Calculated properties

## VSn2S4Se2 (P3m1)
optB86b-vdW results
computed band gap: 0.0 eV

## CaCdZn6S8 (P-42m)
LDA results
computed band gap: 1.9 eV

## TaTiO4 (P-42_1m)
PBEsol results
computed band gap: 0.0 eV

## ordered Ga0.75Al0.25N (Amm2), +2% axial strain in the [010] direction
HSE06@PBE results
computed band gap: 3.4 eV
observed: Ga0.75Al0.25N (alloy, amorphous): optical gap = 4.1 eV (film, from transmission cutoff near 300 nm, UV-visible transmission)

## ZnSn2GeO4 (Cm), (100) in-plane biaxial strain of -2.4%
HSE06@PBE results
computed band gap: 2.0 eV

## InBPSb (R3m), at p = 3 GPa
HSE06@PBE results
computed band gap: 1.0 eV

## K3RbSeTe4 (Imm2)
HSE06 results
computed band gap: 1.2 eV

## HfVTiO6 (P3m1)
r2SCAN results
computed band gap: 0.0 eV

## ordered Hf0.75Zr0.25Se2, isolated sheet, uniaxial Δa/a0 = +6%, with a the shortest lattice vector
HSE03 results
computed band gap: 1.1 eV

## Al3As2Sb (P3m1), at the lattice parameters of Ga3As2Sb
PBE0 results
computed band gap: 2.0 eV

## Sr6SnGeO2 (Pmma), Pmma order with 33% unlike pairs
optB88-vdW results
computed band gap: 0.0 eV

## monoclinic ZrO2 (P21/c), at 16 GPa
HSE06@PBE results
computed band gap: 6.3 eV
observed: ZrO2 (P21/c) at ambient pressure: band gap = 5.5 eV